Benchmark for natroxalate (Na2C2O4)

Volume
- calculated, DFT-PBE: 12.46 Å³/atom
- calculated, hybrid DFT (HSE06): 12.03 Å³/atom
- calculated, DFT (r2SCAN): 11.64 Å³/atom
- calculated, SevenNet-0+D3(BJ) (machine-learned potential): 11.81 Å³/atom
- calculated, the RPA on the volume (on PBEsol's orbitals): 11.72 Å³/atom
- calculated, DFT-PBEsol: 11.85 Å³/atom
- calculated, PET-OMAD-S (machine-learned potential): 11.92 Å³/atom
- calculated, WC: 11.88 Å³/atom
- calculated, r2SCAN+rVV10: 11.37 Å³/atom
- calculated, PET-OMat-S+D3(BJ) (machine-learned potential): 11.8 Å³/atom
- lab: 11.92 Å³/atom (295 K, diffraction)
- lab: 11.71 Å³/atom (140 K, diffraction)

Highest zone-center phonon (calculated without LO-TO splitting)
- calculated, DFT-PBEsol: 1642 cm⁻¹
- calculated, hybrid DFT (HSE06): 1704 cm⁻¹
- calculated, DFT (r2SCAN): 1657 cm⁻¹
- lab: 1643 cm⁻¹ (Raman microprobe)

Formation energy
- calculated, hybrid DFT (HSE06): -1.578 eV/atom
- calculated, the RPA on formation and cohesion (on r2SCAN's orbitals): -1.68 eV/atom
- calculated, DFT (r2SCAN): -1.649 eV/atom
- calculated, DFT-PBE: -1.542 eV/atom
- calculated, r2SCAN+rVV10: -1.677 eV/atom
- lab: -1323 kJ/mol, or -1.714 eV/atom (formation enthalpy, powder, 298.15 K, solution calorimetry)
- lab: -1318 kJ/mol, or -1.7075 eV/atom (formation enthalpy, 298 K)